First-principles data

monoclinic Ag₁₆Hg₈CoSn₇Se₈S₂₄ (space group Cm, monoclinic) was studied in r2SCAN+rVV10, where its atomic volume equals 24.6 Å³/atom.
Lu12Y11NbO26(O2)11 (space group P1) was studied in r²SCAN, where its atomic volume equals 12.4 Å³/atom.
orthorhombic CdAl₂GeN₄ (space group Pmn2₁, orthorhombic) was studied in r²SCAN, where its atomic volume equals 11.7 Å³/atom.
Within r2SCAN+rVV10, trigonal Zr₃AlC₂ (space group P3̄m1, trigonal) is found to have an atomic volume of 15.8 Å³/atom.
monoclinic BaVSi₃O₉ (space group Cc, monoclinic) was studied in r2SCAN+U, where its atomic volume equals 13.2 Å³/atom.
Within r²SCAN, cubic UFeRh₂ (space group Fm3̄m, cubic) is found to have an atomic volume of 16.6 Å³/atom.
monoclinic HfZrC (space group C2/m, monoclinic) was studied in r²SCAN, where its atomic volume equals 16.8 Å³/atom.
monoclinic Ga₂Se₅ (space group C2, monoclinic) was studied in r2SCAN+rVV10, where its atomic volume equals 25.2 Å³/atom.
tetragonal La₈Hf₁₅Ir₁₆Zn (space group P4̄m2, tetragonal) (without spin polarization) was studied in r²SCAN, where its atomic volume equals 22.2 Å³/atom.
hexagonal LaZnTl (space group P6₃/mmc, hexagonal) was studied in r²SCAN, where its atomic volume equals 26.2 Å³/atom.
Within r²SCAN, hexagonal DyIrIn (space group P6̄2m, hexagonal) is found to have an atomic volume of 21.1 Å³/atom.
Within r2SCANh, cubic Zr₃Al₂N (space group P4₁32, cubic) is found to have an atomic volume of 16.7 Å³/atom.
Within r²SCAN, triclinic Ag₂Te₄O₁₁ (space group P1̄, triclinic) is found to have an atomic volume of 13.2 Å³/atom.
Ca2VO3 (space group P-3m1) was studied in HSE06, where its atomic volume equals 12.3 Å³/atom.
Within r2SCAN+rVV10, CdBe2Te3 (space group Fdd2) is found to have an atomic volume of 26.0 Å³/atom.
When SbBr3 (Pnma) is measured, the volume is 34.31 Å³/atom (diffraction). β-antimony(III) bromide was studied in HSE06+D3, where its atomic volume equals 32.0 Å³/atom.
Experiment gives Na2Mg(CO3)2 (R-3) a volume of 10.52 Å³/atom (diffraction). Within r²SCAN, rhombohedral Na₂Mg(CO₃)₂ (space group R3̄, rhombohedral) is found to have an atomic volume of 10.4 Å³/atom.
monoclinic ZnAu₂SnTeS₃ (space group Cm, monoclinic) was studied in r2SCAN+rVV10, where its atomic volume equals 24.3 Å³/atom.
When FeGa2S4 (P-3m1) is measured, the volume is 19.91 Å³/atom (diffraction). trigonal iron thiogallate (space group P3̄m1, trigonal) was studied in vdW-DF-cx, where its atomic volume equals 18.5 Å³/atom.
Within optB86b-vdW, Cu2Te3 (space group C2/m) is found to have an atomic volume of 23.1 Å³/atom.
Within r²SCAN, hexagonal Ba₃ZnAl₄ (space group P6₃mc, hexagonal) is found to have an atomic volume of 29.2 Å³/atom.
rhombohedral ScMoN₂ (space group R3̄m, rhombohedral) was studied in r²SCAN, where its atomic volume equals 10.5 Å³/atom.
Ag2CoO5 (space group C2/c) was studied in r²SCAN, where its atomic volume equals 11.4 Å³/atom.
rhombohedral Ba₆YO₇ (space group R3̄, rhombohedral) was studied in r2SCAN+rVV10, where its atomic volume equals 19.5 Å³/atom.